{"formula": "gallium monotelluride", "case": "2D form", "xc": "PBE+D3(BJ)", "m_h* (harmonic average over directions) [mₑ]": 2.079, "average in-plane Young's modulus of the sheet [N/m]": 57.48}
{"formula": "O6Sr2TaTi", "sg": "P4/mmm, #123", "case": "[110], [001] shear strain component = +1.5%", "xc": "DFT (PBEsol)", "average DOS within approximately ±0.2 eV of the Fermi level [states/eV per atom]": 0.200, "E_strain [meV/atom]": 0.727, "shearing stress [GPa]": 1.257}
{"formula": "HfSiN2O", "sg": "Cm", "xc": "DFT (PBEsol)", "average Hf-site bond length (4 nearest neighbors) [Å]": 2.053}
{"formula": "antifluorite dipotassium telluride", "xc": "GW (G₀W₀@PBE)", "calculated smallest valence-to-conduction band gap at the same k-point [eV]": 3.740}
{"formula": "TaWCo6", "sg": "P-6m2", "case": "+2% biaxial strain in the (10-10) plane, other dimensions held", "xc": "DFT (PBE)", "net magnetization [μB per atom]": 0.30}
{"formula": "KLaNbTiO6", "sg": "F-43m", "xc": "LAK", "average DOS within approximately ±0.2 eV of the Fermi level [states/eV per atom]": 0.232}
{"formula": "Ca2K3O6Sb", "sg": "Fddd, #70", "case": "ε_[010] = -2.4%, uniaxial", "xc": "DFT (PBEsol)", "calculated bandgap energy [eV]": 2.92}
{"formula": "CaO4Sn2Zn", "sg": "I4mm, #107", "case": "biaxial ε_∥ = -2%, (001) plane", "xc": "PBE+D3(BJ)", "unit cell dimension a [Å]": 5.447, "lattice constant c [Å]": 9.356, "density [g/cc]": 4.868, "mean nearest-neighbour (NN) spacing [Å]": 2.076, "shortest center-to-vertex distance in the Zn coordination polyhedron [Å]": 1.993, "longest Zn–X distance (X = first-shell neighbor) [Å]": 1.993}
{"formula": "Al5B3N8", "sg": "Pm, #6", "xc": "DFT (PBEsol)", "longitudinal sound speed in the polycrystalline material [km s⁻¹]": 11.18, "polycrystalline transverse sound velocity [km s⁻¹]": 6.316, "Debye temperature from elastic constants [K]": 1018}
{"formula": "ordered ZnGa0.5Al1.5O4", "sg": "Cm, #8", "case": "biaxial ε_∥ = -0.75%, (001) plane", "xc": "MACE-MPA-0+D3(BJ) (machine-learned potential)", "average volume per atom [Å³ per atom]": 10.1}
{"formula": "zirconium(IV) oxide", "sg": "P42/nmc, #137", "case": "biaxial ε_∥ = -4.5%, (100) plane", "xc": "DFT (PBE)", "remark": "without LO-TO splitting", "highest optical phonon frequency at Γ [cm^-1]": 685, "lab value": "unstrained ZrO2 (tetragonal, P42/nmc): highest zone-centre phonon = 648 cm⁻¹ (powder, Raman spectroscopy)"}
{"formula": "titanium", "sg": "Fm-3m, #225", "xc": "EAM (force field)", "Poisson's ratio (Voigt–Reuss–Hill average)": 0.345, "longitudinal sound speed in the polycrystalline material [km s⁻¹]": 5.697, "polycrystalline transverse sound velocity [km s⁻¹]": 2.770, "Debye temperature from elastic constants [K]": 354.1, "lab value": "Ti (P63/mmc): Poisson's ratio = 0.321 (isotropic), longitudinal speed of sound = 6170 m/s (293 K), transverse speed of sound = 3.19 km/s, Debye temperature = 420 K (low-temperature value)"}
{"formula": "F8InLiPt2", "sg": "I422, #97", "xc": "MACE-MPA-0 (machine-learned potential)", "remark": "without LO-TO splitting", "highest optical phonon frequency at Γ [cm^-1]": 459}
{"formula": "zinc metasilicate", "sg": "Pbcm, #57", "xc": "DFT (r2SCAN)", "m_e* [mₑ]": 0.47}
{"formula": "ordered Hf0.75Ti0.25S2", "sg": "P2/m, #10", "xc": "hybrid DFT (HSE06)", "calculated smallest valence-to-conduction band gap at the same k-point [eV]": 1.128}
{"formula": "Fe4Ni", "sg": "C2/m", "xc": "DFT (PBEsol)", "net magnetization [μB per atom]": 2.10, "lab value": "Fe0.8Ni0.2 (alloy): saturation moment per atom = 2.22 μB"}
{"formula": "ordered MoS0.5Se1.5", "sg": "P-3m1, #164", "case": "biaxial ε_∥ = -0.75%, (0001) plane", "xc": "GFN1-xTB (tight binding)", "remark": "doubtful: it relaxed to a cell whose proportions differ from the given one's by over 8%", "m_e* [mₑ]": 1.10}
{"formula": "AgLiSn2", "sg": "P-3m1, #164", "case": "at p = 0.5 GPa", "xc": "DFT (PBE)", "unit cell dimension a [Å]": 4.426, "lattice constant c [Å]": 5.408, "density [g/cc]": 6.374, "mean nearest-neighbour (NN) spacing [Å]": 2.768, "shortest center-to-vertex distance in the Ag coordination polyhedron [Å]": 2.704, "longest Ag–X distance (X = first-shell neighbor) [Å]": 2.833}
{"formula": "C2HfSi", "sg": "Cm, #8", "xc": "DFT (PBE)", "m_h* (harmonic average over directions) [mₑ]": 1.141}
{"formula": "BiLiMg14O16", "sg": "P4/mmm, #123", "xc": "PET-OMat-S (machine-learned potential)", "average volume per atom [Å³ per atom]": 10.3}
{"formula": "ordered In0.2Ga0.4Al0.4Sb", "sg": "R3m, #160", "xc": "DFT (r2SCAN)", "formation enthalpy [eV per atom]": -0.23}
{"formula": "2H-tungsten(IV) selenide", "case": "-4.5% biaxial strain parallel to (0001), zero out-of-plane strain", "xc": "HSE03", "calculated bandgap energy [eV]": 1.06, "lab value": "unstrained WSe2 (P63/mmc): band gap = 1.2 eV (indirect)"}
{"formula": "HfO6RuSr2", "sg": "C2/m, #12", "xc": "vdW-DF-cx", "remark": "doubtful: it includes the strain energy of another functional's geometry", "formation enthalpy [eV per atom]": -2.79}
{"formula": "IrMn3", "sg": "P63/mmc, #194", "case": "[1-100], [0001] shear strain component = +5.4%", "xc": "DFT (r2SCAN)", "average DOS within approximately ±0.2 eV of the Fermi level [states/eV per atom]": 1.087}
{"formula": "B2 LiPd", "xc": "WC", "formation enthalpy [eV per atom]": -0.39}
{"formula": "ordered SnSe1.25S0.75", "sg": "Cm, #8", "case": "ε = +1% along [100], all other strain components zero", "xc": "r2SCAN+D3(BJ)", "remark": "doubtful", "m_h* (harmonic average over directions) [mₑ]": 0.744}
{"formula": "KBiTi2O6", "sg": "P4/mmm", "xc": "DFT (PBEsol)", "density [g/cc]": 6.208, "mean nearest-neighbour (NN) spacing [Å]": 2.091, "unit cell dimension a [Å]": 3.895, "lattice constant c [Å]": 7.753, "average Ti-site bond length (6 nearest neighbors) [Å]": 1.951, "lab value": "K0.5Bi0.5TiO3 (alloy, tetragonal, P4mm): density = 5.77 g/cm³ (ceramic, 298 K, X-ray density, powder XRD Rietveld)"}
{"formula": "cubic dipotassium hexafluoromanganate", "xc": "PET-OMat-S (machine-learned potential)", "average volume per atom [Å³ per atom]": 16.3}
{"formula": "boron nitride", "sg": "P-6m2, #187", "xc": "GFN1-xTB (tight binding)", "average volume per atom [Å³ per atom]": 9.3, "lab value": "BN (F-43m): volume = 5.91 Å³/atom (diffraction)"}
{"formula": "Sc6AlInN8", "sg": "P2/m", "case": "-0.5% uniaxial strain along [010]", "xc": "DFT (PBE)", "E_strain [meV/atom]": 0.347, "σ_uniaxial (tensile > 0) [GPa]": -1.777}
{"formula": "Cd3MgO7Zn3", "sg": "Cm, #8", "case": "ε_[001] = +0.8%, uniaxial", "xc": "DFT (PBE)", "m_h* (harmonic average over directions) [mₑ]": 0.268, "E_strain [meV/atom]": 0.322, "σ_uniaxial (tensile > 0) [GPa]": 1.018}
{"formula": "Ge3C", "sg": "P21/m", "xc": "DFT (PBEsol)", "formation enthalpy [eV per atom]": 0.82}